First-principles data

| Formula | Symmetry | System | measured | Method | Volume [Å³ per atom] |
|---|---|---|---|---|---|
| C3 I1 N1 | #11 | - | - | r2SCAN+D4 | 21.3 |
| NiPtF6 | R-3 | - | volume 12.00 Å³/atom (diffraction) | PBE | 12.7 |
| Sr3Fe2O5Cl2 | I4/mmm | - | volume 15.40 Å³/atom (diffraction) | PBE | 16.2 |
| thallium calcium chloride | #221 | - | - | HSE06 | 31.1 |
| Cl4 Na2 S1 Tl4 | #128 | - | - | r2SCAN+rVV10 | 26.8 |
| Rb2BaBr4 | I-42d | - | - | PBE | 37.7 |
| alpha-dysprosium(III) sulfide | - | - | volume 21.38 Å³/atom (diffraction) | PBE | 21.6 |
| Gd2ReRu3 | P63/mmc | - | - | r²SCAN | 18.0 |
| C1 Ir6 Zr2 | #225 | nonmagnetic calculation | - | r²SCAN | 14.5 |
| Cs1 Te2 Tl1 | #140 | - | - | PBE | 42.8 |
| B1 Fe1 Nd1 Rh3 | #191 | - | - | r²SCAN | 15.2 |
| Be1 C4 Mg1 | #134 | - | - | r²SCAN | 13.6 |
| Ga2 Lu1 | #74 | - | - | r²SCAN | 19.0 |
| LuPtAu | F-43m | - | - | PBE | 22.8 |
| Br2 Co1 O2 Sr2 | #139 | - | - | r2SCAN+rVV10 | 19.3 |
| Ag2 Hg1 I2 S1 | #36 | - | volume 30.60 Å³/atom (diffraction) | r²SCAN | 31.7 |
| rucklidgeite (PbBi2Te4) | - | - | - | r2SCAN+rVV10 | 35.3 |
| H1 Lu3 O10 Ta2 | #14 | - | - | r2SCANh | 11.7 |
| Al1 Ni1 O2 | #194 | nonmagnetic calculation | - | r²SCAN | 9.5 |
| Cl6 Pt1 V1 | #148 | - | - | r2SCAN+U | 21.3 |
| Bi4 I2 Ir1 | #87 | - | - | r2SCAN+rVV10 | 34.8 |
| Hg3 Lu2 Y1 | #164 | - | - | r²SCAN | 24.3 |
| Ba2 O6 Sr1 U1 | #148 | - | - | r²SCAN | 17.4 |
| RbCuCrS4 | I-4 | - | - | r²SCAN | 23.9 |
| BaTl2 | Imma | - | - | r²SCAN | 34.3 |
| Mn3 O4 Sr1 | #221 | - | - | r²SCAN | 12.5 |
| Al1 Pd1 Ru1 Sc1 | #216 | - | - | r²SCAN | 15.1 |
| B4 Sc1 Zr1 | #191 | - | - | r²SCAN | 10.2 |
| Cs1 K1 Pt1 | #194 | - | - | r2SCAN+rVV10 | 32.5 |
| Ga2 Nb2 Sc1 | #129 | - | - | PBE | 18.4 |
| Bi3 Rh4 Sb1 | #6 | - | - | r²SCAN | 20.1 |
| Sc2OCl | P-3m1 | - | - | r2SCAN+rVV10 | 16.4 |